Computed values

La4SnSeS2 in I-4m2 | r²SCAN | volume 29 Å³/atom
TaMo8 in I4/mmm | optB88-vdW | volume 16 Å³/atom
As4Se3 in R-3m, at 4.5 GPa | vdW-DF3-opt1 | volume 21 Å³/atom
MgCd5S4Se2 in Cm | SevenNet-0 (machine-learned potential) | volume 27 Å³/atom
HfPt2Ni in P4/mmm | GGA-PBEsol | volume 15 Å³/atom
ZnNi2Ga in P4/mmm | HSE (remark: doubtful: it relaxed to a cell whose proportions differ from the given one's by over 8%) | volume 12 Å³/atom
BaC2 in C2/m | HSE | volume 23 Å³/atom
ZrAgCd2 in P4/mmm | TM | volume 20 Å³/atom
CaRu2SiP in I4mm | AM05 | volume 16 Å³/atom
RuCu in I41/amd | PET-OMat-S (machine-learned potential) | volume 13 Å³/atom
Cs2Bi2O5 in P1, -0.75% uniaxial strain along [100] | MACE-MPA-0+D3(BJ) (machine-learned potential) | volume 23 Å³/atom
Y3GaSe2 in Immm, -1% equibiaxial strain in (001) | PET-OMAD-S (machine-learned potential) | volume 23 Å³/atom
Ga2Sc2AlN5 in R3m, at 3 GPa | GGA-PBEsol | volume 10 Å³/atom
MoRh2 in Immm | MS-PBEl | volume 14 Å³/atom
Mg2ZnO3 in I4/mmm | PBEsol0 | volume 9 Å³/atom
TlTaF6 in R-3 | r²SCAN | volume 26 Å³/atom
ScBi3Se6 in R3m | DFT-LDA | volume 27 Å³/atom
beta-ZrSi in Cmcm | PET-OMAD-S (machine-learned potential) | volume 17 Å³/atom; vs experiment: volume 17.49 Å³/atom (diffraction)
AuVS2 in R-3m | r²SCAN | volume 17 Å³/atom; vs experiment: AuVS2 (P63/mmc): volume 16.49 Å³/atom (diffraction)
TiAl2 in P6/mmm | r²SCAN | volume 16 Å³/atom; vs experiment: TiAl2 (Cmmm): volume 16.09 Å³/atom (diffraction)
Co2CuAl3 in Cmmm | r2SCAN+rVV10 | volume 12 Å³/atom
Ge4Se2STe in Cmmm | SevenNet-l3i5 (machine-learned potential) | volume 23 Å³/atom
Al8NP7 in P-4m2, at 6 GPa | MS1 | volume 18 Å³/atom
Mg4Sc4ZnAg in Cmmm | SevenNet-l3i5 (machine-learned potential) (remark: doubtful: it relaxed to a cell whose proportions differ from the given one's by over 8%) | volume 22 Å³/atom
AuCu5Ga2 in I4/mmm | r2SCAN+SOC | volume 13 Å³/atom
SnO2 in Pbca | MACE-MPA-0 (machine-learned potential) | volume 11 Å³/atom; vs experiment: SnO2 (P42/mnm): volume 11.92 Å³/atom (diffraction)
stannite Ag2ZnSiSe4 in I-42m | HSE | volume 24 Å³/atom
C49 HfSi2, +1.5% equibiaxial strain in (010) | GGA-PBEsol | volume 16 Å³/atom; vs experiment: unstrained HfSi2 (Cmcm): volume 16.23 Å³/atom (diffraction)
BaHfBi2 in R-3m, +2% equibiaxial strain in (0001) | GGA-PBEsol | volume 33 Å³/atom
PbHg2ZnTe2S2 in Pmm2 | rVV10 | volume 32 Å³/atom
Fe4Pd5 in I4/mmm | GGA-PBEsol | volume 13 Å³/atom
AuTaO3 in R-3c | HSE | volume 12 Å³/atom